Simulation summary

## Hf2ZrCo (Cmc21), -2.4% uniaxial strain along [100]
r2SCAN-L results
electronic density of states near the Fermi level (within about 0.2 eV): 1.178 states/eV per atom

## CuLi8 (I4/mmm)
r2SCAN meta-GGA results
electronic density of states near the Fermi level (within about 0.2 eV): 0.434 states/eV per atom

## SrTaO3 (I4/mcm)
r2SCAN-L results
electronic density of states near the Fermi level (within about 0.2 eV): 0.244 states/eV per atom

## Ca3YTe4 (Cmmm)
HSEsol results
electronic density of states near the Fermi level (within about 0.2 eV): 0.239 states/eV per atom

## PtMoSe3Te (Pm)
HSE06 hybrid DFT results
electronic density of states near the Fermi level (within about 0.2 eV): 0.289 states/eV per atom

## Sn2Te3 (R-3m)
TM results
electronic density of states near the Fermi level (within about 0.2 eV): 0.519 states/eV per atom

## Ti4CN3 (Cmmm)
WC results
electronic density of states near the Fermi level (within about 0.2 eV): 0.373 states/eV per atom

## Rb2ScRuO6 (Fm-3m), on the lattice of K2ScRuO6
LDA (VWN) results
electronic density of states near the Fermi level (within about 0.2 eV): 0.380 states/eV per atom

## NbRu5Al4 (P4/mmm), at 1.5 GPa
r2SCAN meta-GGA results
electronic density of states near the Fermi level (within about 0.2 eV): 0.578 states/eV per atom

## L10 NiPt
v2-sregTM results
electronic density of states near the Fermi level (within about 0.2 eV): 1.044 states/eV per atom
mean Fermi speed: 3.973 10⁵ m/s
spin polarization P close to the Fermi level: -52.32 %
maximum atom-resolved spin moment: 0.762 μB
lab value: Ni0.5Pt0.5 (alloy, Fm-3m): ordered moment 0.28 μB (for Ni, magnetic diffuse neutron scattering)

## Mg2Ir3Ga (R-3m)
MS-PBEl results
electronic density of states near the Fermi level (within about 0.2 eV): 0.964 states/eV per atom

## W2Mo2Ni (P1), +1.5% biaxial strain in the (001) plane, other dimensions held
r2SCAN meta-GGA results
electronic density of states near the Fermi level (within about 0.2 eV): 0.964 states/eV per atom
total energy per atom referenced to zero strain: 11.46 meV per atom
average in-plane stress (tensile positive): 8.282 GPa